revPBE run on Na2CdGeO4 [Pmm2] finished: volume = 12.4 Å^3/atom
GGA-PBE run on Ta-W compound TaW [I41/amd] finished: volume = 17.1 Å^3/atom
GGA-PBE run on Ti-W compound TiW [Cmmm], uniaxial strain ε = +1.2% along [001] finished: volume = 16.2 Å^3/atom
SevenNet-0 (machine-learned potential) run on antifluorite Rb2S [Fm-3m] finished: volume = 40.1 Å^3/atom [expt.: volume = 37.31 Å³/atom (diffraction)]
PET-MAD-S 1.6 (machine-learned potential) run on Th5Sb3 (thorium antimonide) [P63/mcm], at a pressure of 4 GPa finished: volume = 28.6 Å^3/atom
r2SCAN meta-GGA run on NaAlO2 (sodium aluminum oxide) [Fd-3m] finished: volume = 15.6 Å^3/atom
GGA-PBEsol run on Zn2AsI [P-6m2], at a pressure of 2 GPa finished: volume = 21.0 Å^3/atom
PET-OMat-S (machine-learned potential) run on Na4Co4PAs3 [Pmm2] finished: volume = 17.4 Å^3/atom